Computed values

Measurements on Si (Fd-3m) at ambient pressure find a volume of 20.02 Å³/atom (300 K, diffraction). Calculations on Si in C2/m (at 2 GPa) with SCC-DFTB (tight binding) yield a V/N of 20.8 Å³ per atom.
Calculations on rhombohedral ScTiP2 in R-3m, rhombohedral (at a pressure of 10 GPa) with MACE-MPA-0 (machine-learned potential) yield a V/N of 15.6 Å³ per atom.
With HSE06, we obtain for orthorhombic IrGe2 in Pnnm, orthorhombic a V/N of 17.0 Å³ per atom.
Calculations on tetragonal Cs2CaCl4 in I4/mmm, tetragonal with PET-OMAD-S (machine-learned potential) yield a V/N of 34.4 Å³ per atom.
Calculations on orthorhombic ordered Mg0.75Cd0.25O in Cmmm, orthorhombic (at a pressure of 5 GPa) with r2SCAN yield a V/N of 10.0 Å³ per atom.
Calculations on tetragonal BaZnGa2Al in I-4m2, tetragonal (-1% [001] uniaxial strain) with HSE03+SOC yield a V/N of 22.3 Å³ per atom.
With r2SCAN, we obtain for Mg4LaY in F-43m (-1.5% biaxial strain in the (110) plane) a V/N of 26.6 Å³ per atom.
Calculations on HfPt3S3Se5 in Pm with vdW-DF3-opt1 yield a V/N of 21.0 Å³ per atom.
Calculations on trigonal Zr3PtSe8 in P-3m1, trigonal (at a pressure of 3 GPa) with HSE06+D3(BJ) yield a V/N of 21.5 Å³ per atom.
With WC, we obtain for orthorhombic RbAu2AsSe4 in I222, orthorhombic (at a pressure of 1.5 GPa) (remark: doubtful: it relaxed to a cell whose proportions differ from the given one's by over 8%) a V/N of 26.7 Å³ per atom.
Calculations on tetragonal Au2AgZn in P4/mmm, tetragonal with r²SCAN+D3(BJ)-ATM yield a V/N of 16.3 Å³ per atom.
Calculations on tetragonal Be2AuGaSe4 in I-42m, tetragonal with PBEsol+D3(BJ) yield a V/N of 19.8 Å³ per atom.
Experiment gives Ba2Ge (Pnma) a volume of 38.42 Å³/atom (diffraction). Calculations on cubic Ba2Ge in Fm-3m, cubic with SCAN yield a V/N of 43.2 Å³ per atom.
Measurements on CO2 (Pa-3) at ambient pressure find a volume of 14.82 Å³/atom (150 K, diffraction). Calculations on tetragonal CO2 in P4_2/mnm, tetragonal (at a pressure of 2 GPa) with r²SCAN+D3(BJ) yield a V/N of 12.2 Å³ per atom.
Calculations on hexagonal SrMg3Ag2 in P6/mmm, hexagonal with PBEsol yield a V/N of 23.5 Å³ per atom.
Calculations on CdSnZn2Te4 in I-4 (+1.5% uniaxial strain along [001]) with PBEsol yield a V/N of 33.2 Å³ per atom.